DFT results

A15 V3Sn (Pm-3n), -1% uniaxial strain along [110] | PBEsol | volume per atom 14.7 A^3/atom; vs measured: unstrained V3Sn (Pm-3n): volume = 15.23 Å³/atom (diffraction)
vanadium molybdenum phosphide (VMoP₂) (Pmc2₁, no. 26) | N12 | mean density of states in a window of roughly ±0.2 eV centred on EF 0.596 states/eV per atom
TiSiO₄ (titanium orthosilicate) (Pnc2, no. 30) | r2SCAN | static relative permittivity 25.9; vs measured: Ti0.5Si0.5O2 (alloy): static permittivity = 23 (sol-gel film calcined at 600 C, 0.5 kHz to 13 MHz, approximate)
TaCrIr10 (C2/m) | r²SCAN+rVV10 | calculated E_gap 0.00 eV
Li₂TlPO₄ (I4̄2m, no. 121) | HISS+SOC | conduction-band effective mass 0.81 m_0
HfSnS₂Se₂ (Imm2, no. 44) | PET-OMAD-S (machine-learned potential) (remark: without LO-TO splitting) | highest optical phonon frequency at Γ 316 cm^-1
MgZnSi₂As₄ (I4̄, no. 82) | PET-OMat-S (machine-learned potential) | frequency of the lowest Γ-point optical mode (negative values denote imaginary frequencies) 76.04 cm^-1
9R-barium ruthenate | WC | mean density of states in a window of roughly ±0.4 eV centred on EF 0.598 states/eV per atom